First-principles data

| formula | space group | case | functional | remark | result | measured |
|---|---|---|---|---|---|---|
| In2HgTe4 | Aem2 | - | revTPSS | doubtful: it includes the strain energy of another functional's geometry | total energy with respect to the I-4-ordered phase 8.534 meV per atom | - |
| Pb2V3O9 | Cc | - | r²SCAN | - | magnetization M 0.07 μB per atom | - |
| BiAgAu2 | P-6m2 | on the lattice of Au2AgSn | PBEsol | doubtful | ⟨d_NN⟩ 2.720 Å | - |
| AlTi5I2 | I4/mmm | -3% uniaxial strain along [001], other dimensions held | PBE+D3(BJ) | - | E_strained − E_unstrained 4.299 meV per atom; uniaxial stress (tension positive) -1.986 GPa | - |
| MoHfSe2Te2 | P3m1 | - | rVV10 | - | N(E) within ~0.2 eV of E_F 0.381 states/eV per atom | - |
| MoW2O9 | Cmmm | +2% uniaxial strain along [100] | PBE | doubtful | E_strained − E_unstrained 6.158 meV per atom | - |
| anatase TiO2 | I41/amd | -2.25% uniaxial strain along [001], other dimensions held | PBE | - | static dielectric constant κ 55.2 | unstrained TiO2 (anatase, I41/amd): static permittivity 31 |
| cubic SnSrO3 | - | +2% uniaxial strain along [001], other dimensions held | rigid-ion Morse (force field) | - | E_strained − E_unstrained 4.511 meV per atom; uniaxial stress (tension positive) 5.169 GPa | - |
| CaBaH4 | P-6m2 | - | PET-MAD-S 1.6 (machine-learned potential) | - | C11 44.87 GPa; C12 79.54 GPa; C13 20.09 GPa; C33 46.39 GPa; C44 27.36 GPa | - |
| eskolaite (Cr2O3) | - | at 7.5 GPa | PBE | - | magnetization M 0.00 μB per atom | - |
| FeTeS | Pmn2_1 | - | PBEsol | - | largest Te–ligand distance in the first coordination shell 2.591 Å | - |
| BaCaZr2O6 | Pmm2 | - | rigid-ion Morse (force field) | without LO-TO splitting | highest optical phonon frequency at Γ 917 1/cm | - |
| TiN | Fm-3m | on the lattice of ZrN | PBEsol | - | N(E) within ~0.2 eV of E_F 0.574 states/eV per atom; ⟨v_F⟩ 5.572 10⁵ m/s | - |
| Cd3Cu3VTi | P4mm | on the lattice of TiVCu3In3 | PBE | - | N(E) within ~0.2 eV of E_F 0.853 states/eV per atom; spin polarization P close to the Fermi level -13.84 %; highest spin magnetic moment among all atomic sites 1.226 Bohr magnetons | - |
| tetragonal TiMg2O4 | - | -1.5% biaxial strain in the (001) plane | PET-OMat-S (machine-learned potential) | - | cell volume per atom 10.9 A^3/atom | - |
| Sr2ZrTiO6 | Fm-3m | - | PBEsol | - | effective mass of electrons 0.58 mₑ | - |
| Nb2LiNaSe6 | R32 | at 1.5 GPa | MACE-MPA-0 (machine-learned potential) | - | cell volume per atom 23.5 A^3/atom | - |
| TaScB4 | Pmmm | -1.5% biaxial strain in the (001) plane | r²SCAN | - | N(E) within ~0.2 eV of E_F 0.109 states/eV per atom | - |
| Ga5InN5Sb | P3m1 | - | GFN1-xTB (tight binding) | - | cell volume per atom 15.0 A^3/atom | - |
| Ti2ZrHfO8 | I-4m2 | on the lattice of HfZrSi2O8 | PBE | - | ⟨d_NN⟩ 1.801 Å; avg. NN distance at the Ti site (4 neighbors) 1.751 Å | - |
| FeSi-type RuSi | P213 | - | PBE | without LO-TO splitting | highest optical phonon frequency at Γ 434 1/cm | - |
| TiSnSi2O8 | Pmmm | - | PBE | - | hole effective mass (harmonic mean over directions) 1.776 mₑ; G_VRH 120.7 GPa; isotropic Young's modulus in the Voigt–Reuss–Hill (VRH) scheme 305.5 GPa | - |
| HfSn2GeP4 | Cm | - | LDA+SOC | - | hole effective mass (harmonic mean over directions) 0.701 mₑ | - |
| δ-CuTi | P4/mmm | - | PBE | - | D_calc 6.443 g cm⁻³; ⟨d_NN⟩ 2.723 Å; lattice parameter a 2.739 Å; lattice constant c 3.828 Å; avg. NN distance at the Cu site (12 neighbors) 2.728 Å | a = 3.14, c = 2.856 Å (diffraction); CuTi (amorphous): density 6.25 g/cm³ |